sodium manganese oxide Na5Mn3O8 (P1) by r2SCAN+U → highest magnetic moment on any atom 3.35 μB, magnetisation μ0M 0.00 T, energy by which FM order is favored over the best competing order -4 meV per magnetic atom
gallium chromium selenide Ga2CrSe4 (I-4) by DFT-PBE → magnetization M 0.00 μ_B/atom
Ba2SiO4 (barium orthosilicate) (P-3m1) by DFT-PBE → calculated density 4.95 g cm⁻³, energy relative to competing phases 81 meV atom⁻¹, cohesive energy (E_coh) 5.87 eV/atom [observed: Ba2SiO4 (Pnma): density = 5.48 g/cm³ (Eu2+-activated phosphor)]
strontium chromium oxide SrCrO2 (P4/mmm) by DFT-HSE06 → magnetization M 0.00 μ_B/atom
TlAuCl4 (thallium tetrachloroaurate) (C2/c) by DFT-HSE06 → calculated min. direct gap 2.46 eV
TlBiF4 (Pmc21) by optB86b-vdW → calculated density 8.04 g cm⁻³, energy relative to competing phases 42 meV atom⁻¹
BaZrO3 (Imma) by DFT-r2SCAN → heat of formation -3.60 eV/atom [observed: BaZrO3 (cubic perovskite, Pm-3m): formation enthalpy = -1780 kJ/mol (powder, 298.15 K, emf third-law analysis combined with binary oxide data)]
barium bismuth telluride Ba2BiTe (P63/mmc) by r2SCAN+rVV10 → cell volume per atom 44.1 A^3/atom